Benchmark for MnWO4 (P2/c)

Electronic dielectric constant
- lab: 6.25 (monoclinic wolframite-type, single crystal, along c, 10 K, polarized infrared reflectivity)
- calculated, HSE06, on the structure from r²SCAN+U+rVV10: 4.81
- calculated, HSE06, on the structure from r²SCAN+U: 4.71
- calculated, HSE: 4.6
- calculated, r²SCAN+U with independent particles and r²SCAN+U's gap: 5.53
- calculated, GGA-PBEsol: 9.74
- calculated, DFT-LDA: 14.3
- calculated, revPBE: 6.69
- calculated, B3LYP: 4.71
- calculated, GGA-PBE: 7.66
- calculated, r²SCAN+U shifted to the HSE06 gap: 5.06
- calculated, RPBE: 6.44
- calculated, r²SCAN+U and HSE06: 4.71
- calculated, HSEsol: 4.83
- calculated, PBE0: 4.56

Volume
- lab: 11.53 Å³/atom (diffraction)
- lab: 11.50 Å³/atom (diffraction)
- lab: 11.58 Å³/atom (diffraction)
- calculated, SevenNet-0 (machine-learned potential): 12.21 Å³/atom
- calculated, GGA-PBEsol: 11.22 Å³/atom
- calculated, rev-vdW-DF2: 11.31 Å³/atom
- calculated, r²SCAN: 11.4 Å³/atom
- calculated, DFT-LDA: 10.6 Å³/atom
- calculated, optB86b-vdW: 11.32 Å³/atom
- calculated, r²SCAN+D4: 11.35 Å³/atom
- calculated, vdW-DF3-opt2: 11.26 Å³/atom
- calculated, revPBE: 12.01 Å³/atom
- calculated, MS2: 11.33 Å³/atom
- calculated, vdW-DF-cx: 11.21 Å³/atom
- calculated, GGA-PBE: 11.64 Å³/atom
- calculated, PBE0: 11.59 Å³/atom
- calculated, HSE: 11.59 Å³/atom

Thermal expansion at 300 K
- lab: 7.7 10⁻⁶/K
- calculated, GGA-PBEsol: 9 10⁻⁶/K
- calculated, a learned potential, quasi-harmonic to first order, on a structure that the potential relaxed and DFT didn't: 7 10⁻⁶/K
- calculated, PBEsol, quasi-harmonic to first order: 8.6 10⁻⁶/K
- calculated, r²SCAN+U: 7.7 10⁻⁶/K